First-principles data

orthorhombic BN (boron nitride) (Fmm2), free-standing 2D crystal, 2 layers by HSE03 => computed smallest direct gap 5.487 eV [experiment: BN (hexagonal (layered), P63/mmc): smallest direct gap 6.42 eV (film, 300 K, photocurrent excitation spectroscopy)]
orthorhombic SiO₂ (silica) (Pna2₁), (010) face, 10.6 Å film by revPBE => computed smallest direct gap 3.990 eV [experiment: bulk SiO2 (P42/mnm): optical gap 8.75 eV (single crystal, 290 K, optical absorption threshold)]
orthorhombic CoPtNiAl₃ (Amm2), (010) face, 6.2 Å film by GGA-PBEsol => work function 4.91 eV
monoclinic TaNbV₂O₁₀ (Pm) by GGA-PBEsol => computed band gap 1.47 eV
LaScBiAlO6 (R3) by GGA-PBE => volume 13.4 Å³ per atom
monoclinic Al₂InGa₃Sb₆ (Cm) by r²SCAN => lattice constant a 7.612 Å, lattice constant b 13.19 Å, lattice constant c 7.620 Å, density 5.104 g/cm³, mean distance to the nearest neighbour 2.672 Å, β of the conventional cell 109.4 °
monoclinic Ag₃Cu₃Sn₂ (Pm) by GGA-PBEsol => density of states within about 0.4 eV of the Fermi level 0.242 states/eV per atom
LaB6 (Pm-3m), Sr substituting for La, 1 in 8 by r²SCAN => density of states within about 0.4 eV of the Fermi level 0.126 states/eV per atom
Hf2ZrTi2N5 (Imm2) by r²SCAN => density of states within about 0.4 eV of the Fermi level 0.391 states/eV per atom
hcp aluminum, (0001) face, 11.7 Å film by GGA-PBE (remark: doubtful) => density of states within about 0.2 eV of the Fermi level 0.418 states/eV per atom
orthorhombic ZnInAlO₄ (Imma) by GGA-PBEsol => computed band gap 2.13 eV
orthorhombic ZrPtSi₂ (Pmc2₁), (010) face, 20.8 Å film by revPBE (remark: doubtful: it includes the strain energy of another functional's geometry) => surface energy 2.30 J/m²